DFT results

[HSE06] Bi4O7 (P-1, no. 2): theoretical smallest direct gap = 2.388 eV [experiment: band gap 1.82 eV (powder, UV-vis diffuse reflectance)]
[HSE06] zinc-blende BN, +0.75% shear strain between [110] and [001]: theoretical band gap = 5.90 eV [experiment: unstrained BN (cubic, F-43m): band gap 6.4 eV]
[PBEsol] Li6Ag2B (Fm-3m), on the lattice of Pd6Ag2B: density of states within about 0.2 eV of the Fermi level = 0.399 states/eV per atom
[PBEsol] BaCa3S4 (Cmmm): lowest optical phonon at the zone centre (negative if imaginary) = 89.26 cm⁻¹, mean electronic relative permittivity = 5.225, long-wavelength refractive index (mean over directions) = 2.286
[PBEsol] La4O (Pm-3m), -1.6% biaxial strain in the (110) plane (remark: without LO-TO splitting): highest zone-center phonon = 313 cm-1
[r2SCAN+D3(BJ)] Na2LiWO3F3 (R3, no. 146): static dielectric constant = 6.9
[r2SCAN] δ-AuSn, +0.5% uniaxial strain along [0001] (remark: without LO-TO splitting): highest zone-center phonon = 153 cm-1
[HISS] NbSn (P213, no. 198): theoretical band gap = 0.00 eV
[MACE-MPA-0 (machine-learned potential)] Mg2ZnSSeTe (C2, no. 5): transverse speed of sound in a polycrystal = 2.255 km/s, elastic Debye temperature = 251.2 K
[SevenNet-l3i5 (machine-learned potential)] Ta2VGe6 (C222, no. 21): volume = 15.9 Å³/atom
[PBEsol] Ag2B (Immm, no. 71): bulk modulus = 141 GPa
[HSE06] MgZn4Se2Te3 (R3m), -1% uniaxial strain along [1-100]: theoretical smallest direct gap = 1.534 eV, energy relative to the unstrained cell = 0.529 meV/atom, uniaxial stress, positive in tension = -0.617 GPa